First-principles data

According to HLE17, Mo3WS12 (space group P1) has a reciprocal of the direction-averaged inverse hole effective mass of 1.726 mₑ. At the r2SCAN+SOC level, YRuIr (space group Imma) (+1.5% (001) biaxial strain) shows a calculated VBM–CBM gap of 0.00 eV. At the AM05 level, Cd2Hg4Se5S (space group Cm) shows a volume per atom of 28.0 Å³ per atom. According to DFT-PBEsol, ZnCd2Te3 (space group Cmc21) (remark: doubtful) has a one-third of the trace of the high-frequency dielectric tensor of 8.726 and a zero-frequency electronic refractive index (directional average) of 2.954. At the PET-MAD-S 1.6+D3(BJ) (machine-learned potential) level, ZnHg7SSe7 (space group P3m1) shows a C44 of 12.55 GPa, a Voigt-Reuss-Hill Poisson ratio ν_VRH of 0.371, a vL (polycrystal) of 3.028 km/s, a S-wave velocity of the polycrystalline material of 1.370 km/s and a θD from elastic constants of 151.6 K. According to DFT-HSE06, Cu2CdGeSe2S2 (space group P1) has an a-axis length of 5.584 angstrom, a unit cell dimension b of 5.586 angstrom, a unit-cell edge length c of 6.812 angstrom, a volumetric mass density of 5.088 g/cc and a mean nearest-neighbour distance of 2.339 angstrom. Experiment gives GaN (P63mc) a band gap of 3.51 eV (wurtzite, 2 K). According to GLLB-SC, wurtzite gallium nitride has a calculated VBM–CBM gap of 3.16 eV. According to DFT-PBEsol, cubic HfV2 (in the TaV2 lattice) has a wavenumber of the lowest-lying optical phonon at the Brillouin zone centre (negative if imaginary) of 124.4 1/cm. Experiment gives unstrained CoPt (phase not stated) a band gap of 0 eV (metallic, no gap). According to DFT-r2SCAN, L10 CoPt (space group P4/mmm) (+1% [001] uniaxial strain) has a calculated VBM–CBM gap of 0.00 eV. At the DFT-r2SCAN level, AgIn2PSe2 (space group I-4m2) (+1% (001) biaxial strain) shows a volume per atom of 27.5 Å³ per atom. At the MS2 level, Li2CdI4 (space group C2/m) (remark: doubtful: it includes the strain energy of another functional's geometry) shows an E_f of -1.07 eV per atom. At the optB88-vdW level, Sb2AsS2 (space group C2/m) (2 GPa) shows an electronic DOS in a window of about ±0.2 eV centered on the Fermi energy of 0.016 states/eV per atom. According to PET-OMat-S (machine-learned potential), Sr2Ir3Au (space group R-3m) has a volume per atom of 20.0 Å³ per atom. At the PET-OMat-S (machine-learned potential) level, SrCaRh2Ge2 (space group P4mm) shows an isotropic shear modulus μ (Hill approximation) of 32.53 GPa, an isotropic Young's modulus in the Voigt–Reuss–Hill (VRH) scheme of 79.43 GPa, a C11 of 126.9 GPa, a C12 of 38.77 GPa, a C13 of 33.95 GPa and a C33 of 39.07 GPa. At the optB86b-vdW level, Mg3Cd2ZnSe6 (space group P3m1) (remark: doubtful: it includes the strain energy of another functional's geometry) shows an E_f of -0.92 eV per atom. At the r2SCAN+D3(BJ)-ATM level, Ta2NbW3 (space group Cmmm) shows an E_f of -0.05 eV per atom.